Calculated properties

## europium(III) phosphate (P2$_1$/c)
optB88-vdW results
formation energy: -2.9 eV per atom
measured: formation enthalpy -1870 kJ/mol (powder, 298 K, oxide melt solution calorimetry)

## double perovskite Cs2NaFeCl6 (Fm-3m)
revPBE+D3 results
maximum Gamma-point phonon wavenumber with the LO-TO correction: 275 1/cm

## Cs$_2$AgVS$_4$ (Fddd)
HSEsol results
atomic volume: 30 Å³/atom
measured: volume 30.87 Å³/atom (diffraction)

## Cu2ZnSiS4 (Pmn21)
vdW-DF3-opt2 results
calculated minimum direct energy gap: 1.29 eV
measured: smallest direct gap 3.32 eV (wurtz-stannite, 300 K)

## CdCl2-type cobalt dichloride (R$\bar{3}$m)
BEEF-vdW results
net magnetization: 1.0 Bohr magnetons per atom

## Mo$_5$Ge$_3$ (P6$_3$/mcm)
OFR2 results
formation energy: 0.0 eV per atom

## K$_3$CdB$_5$O$_{10}$ (P2$_1$/c)
BLYP results
remark: it relaxed far from the starting structure
formation energy: -2.4 eV per atom

## cubic rubidium tetrahydroborate (F$\bar{4}$3m)
AM05 results
single-crystal elastic constant C33: 24.9 GPa
single-crystal elastic constant C44: 5.4 GPa
single-crystal elastic constant C66: 5.4 GPa

## cerium hexaboride (Pm$\bar{3}$m)
revPBE+D3 results
m$_{spin}$(Ce): 0.66 Bohr magnetons
measured: ordered moment 0.7 μB (CaB6 type, for Ce, 1.3 K)

## ZnSO$_4$·7H$_2$O (P2$_1$2$_1$2$_1$)
r²SCAN+rVV10 results
atomic volume: 9 Å³/atom

## Cs$_2$PdSe$_8$ (I4$_1$/acd)
r²SCAN0 results
calculated minimum direct energy gap: 3.02 eV

## Magnéli phase V5O9 (P-1)
vdW-DF3-opt2 results
net magnetization: 0.5 Bohr magnetons per atom

## rock-salt NaCl (Fm-3m)
rev-vdW-DF2 results
ω$_{TO}$(Γ): 171 1/cm
measured: zone-centre TO phonon 164 cm⁻¹ (approximate, single infrared absorption band)

## alunite (KAl$_3$(SO$_4$)$_2$(OH)$_6$)
LAK, Reuss's bound, as under hydrostatic pressure results
bulk modulus: 64 GPa

## C15 LuRh$_2$ (Fd$\bar{3}$m)
RPBE results
atomic volume: 18 Å³/atom
measured: volume 16.99 Å³/atom (diffraction)

## CsYTe3O8 (R-3)
B3LYP results
cell parameter a: 7.455 Å
cell length c: 29.798 Å
measured: a = 7.377, c = 28.933 Å (298 K, diffraction)